First-principles data

According to r2SCAN+rVV10, Ca2HgAsP (space group Cmc2_1) (temperature: 300) has a c-axis lattice thermal conductivity at 300 K from the Boltzmann transport equation with r2SCAN of 0.72 W/mK. According to DFT-r2SCAN, TlAgZn2As2Se6 (space group I222) (temperature: 300) has a c-axis lattice thermal conductivity at 300 K from the Boltzmann transport equation with r2SCAN of 0.35 W/mK. According to DFT-r2SCAN, GaGeCN (space group P3m1) (temperature: 300) has a c-axis lattice thermal conductivity at 300 K from the Boltzmann transport equation with r2SCAN of 163.11 W/mK. At the DFT-r2SCAN level, AlGe2Si2As (space group P3m1) (temperature: 300) shows a c-axis lattice thermal conductivity at 300 K from the Boltzmann transport equation with r2SCAN of 85.10 W/mK and a r2SCAN isotope effect P = (κ_pure − κ_nat)/κ_nat on the lattice thermal conductivity at 300 K of 23.8 %. At the DFT-r2SCAN level, NiPtS2 (space group Pmna) (temperature: 300) shows a c-axis lattice thermal conductivity at 300 K from the Boltzmann transport equation with r2SCAN of 40.28 W/mK. At the r2SCAN+rVV10 level, Zn2GeTe4 (space group I-4) (temperature: 300) shows a c-axis lattice thermal conductivity at 300 K from the Boltzmann transport equation with r2SCAN of 3.76 W/mK. According to DFT-r2SCAN, K2SrBeI4Br2 (space group Cmc2_1) (temperature: 300) has a c-axis lattice thermal conductivity at 300 K from the Boltzmann transport equation with r2SCAN of 0.34 W/mK. According to DFT-r2SCAN, luzonite-type In0.25Ga0.75N (temperature: 300) has a c-axis lattice thermal conductivity at 300 K from the Boltzmann transport equation with r2SCAN of 93.72 W/mK. In experiments on In0.25Ga0.75N (alloy, P63mc), the thermal conductivity is 2.8 W/(m K) (film, 608 nm, 295 K, time-domain thermoreflectance). According to r2SCAN+rVV10, ZnBeSe2 (space group P-4m2) (temperature: 300, grain: 20) has a c-axis lattice thermal conductivity at 300 K from the Boltzmann transport equation with r2SCAN of 19.05 W/mK. According to DFT-r2SCAN, TlLa2VMo2O12 (space group C2/c) (temperature: 300) has a c-axis lattice thermal conductivity at 300 K from the Boltzmann transport equation with r2SCAN of 1.21 W/mK. At the DFT-r2SCAN level, BaAs2O6 (space group P-31m) (temperature: 300) shows a c-axis lattice thermal conductivity at 300 K from the Boltzmann transport equation with r2SCAN of 5.33 W/mK. At the r2SCAN+rVV10 level, AgInS2 (silver indium sulfide) (space group P-4m2) (temperature: 300) shows a c-axis lattice thermal conductivity at 300 K from the Boltzmann transport equation with r2SCAN of 0.64 W/mK.